First-principles data

MnP-type PtGe (Pnma), (100) surface, 8.7 Å film by LDA → calculated energy band gap 0.00 eV [measured: bulk PtGe (Pnma): band gap 0 eV (a metal, no gap)]
ordered WGe₀.₅Si₁.₅ (Amm2, No. 38) by PET-MAD-S 1.6 (machine-learned potential) → K0 194 GPa
MnW (010) (Cmmm, No. 65), 8.6 Å film by PET-OMat-S (machine-learned potential) → surface energy per unit area 2.80 J/m2
Zn₃AlPd₂Pt₂ (Fmm2, No. 42) by LDA → DOS within ~0.4 eV of EF 0.239 states/eV per atom
ordered AlSb₀.₂₅As₀.₅P₀.₂₅ (P4̄2m, No. 111) by PBE → crystal density 3.495 g cm⁻³, average nearest-neighbor distance 2.473 Å, lattice parameter along the a axis 5.801 Å, unit-cell edge length c 5.796 Å, average nearest-neighbor distance around Sb (CN = 4) 2.618 Å, average nearest-neighbor distance around As (CN = 4) 2.500 Å
SnGeP4O14 (P1), Si substituting for P (site 3 of 4), 12.5% Si by revPBE → calculated max. energy gap near EF 3.755 eV, calculated energy gap between occupied and unoccupied states 0.000 eV
ordered Ga₀.₅Al₀.₅As (112̄0) (P3m1, No. 156), 6.0 Å film by PBEsol → CBM depth below vacuum 4.59 eV
Zr₂HfCN₂ (P3m1, No. 156), neutral Hf vacancy (V_Hf), 24-atom cell by PBEsol → DOS within ~0.4 eV of EF 0.189 states/eV per atom
ordered In₀.₅Ga₀.₅Se (P3m1, No. 156), free-standing 2D crystal, 4 layers by HSE06 → calculated min. direct gap 1.384 eV
molybdenum trioxide-II (P2₁/m, No. 11), neutral O vacancy (V_O) (site 2 of 3), 32-atom cell by r²SCAN+rVV10 → net magnetic moment of the simulation cell (spin only) 0.000 μB, maximum spin magnetic moment on a single atom 0.000 μB
tantalum diselenide (TaSe₂) (C2/m, No. 12) by PBE+D3(BJ) → DOS within ~0.2 eV of EF 0.419 states/eV per atom
Cu2O (Pn-3m), (111) surface, 12.1 Å film by r2SCAN → IP 4.79 eV [measured: ionisation energy 5.54 eV (cuprite, simple cubic, (111) face, 300 K, photoemission with 6 eV laser light)]